V2Ag (space group Fmmm, #69) by PBEsol → VRH Poisson's ratio 0.367, polycrystalline P-wave velocity 5.260 km s⁻¹, polycrystalline transverse sound velocity 2.408 km s⁻¹, Debye temperature from elastic constants 333.3 K
SrAg5 (space group F-43m), at 1 GPa by PBEsol (remark: doubtful) → electronic DOS in a window of about ±0.2 eV centered on the Fermi energy 0.507 states/eV per atom
AgZnAlTe3 (space group Cm, #8) by PBEsol → E_form -0.32 eV atom⁻¹
ZrSnC2 (space group P3m1, #156) by PET-OMAD-S (machine-learned potential) → minimum optical phonon frequency ω_min at the Γ point (imaginary modes negative) 101.6 cm⁻¹
W2Ti2S7Se (space group P3m1, #156), biaxial ε_∥ = +1.5%, (0001) plane by LDA → computed E_g 0.00 eV
GdTaO4 (space group P2/c), -1% biaxial strain in the (001) plane by r²SCAN → V/N 12.5 Å³ per atom; vs expt.: unstrained GdTaO4 (P2/c): volume = 12.61 Å³/atom (diffraction)
Ba2SrNa (space group Pmmm, #47) by TM → E_form 0.05 eV atom⁻¹
AgZnGa6 (space group P4/mmm, #123), with the lattice vectors of MgZnGa6 by r²SCAN → electronic DOS in a window of about ±0.2 eV centered on the Fermi energy 0.349 states/eV per atom